C6H6O4 (P21), at 4 GPa; rVV10; volume 8 A^3/atom; vs lab value: C6H6O4 (P21) at ambient pressure: volume = 9.73 Å³/atom (173 K, diffraction)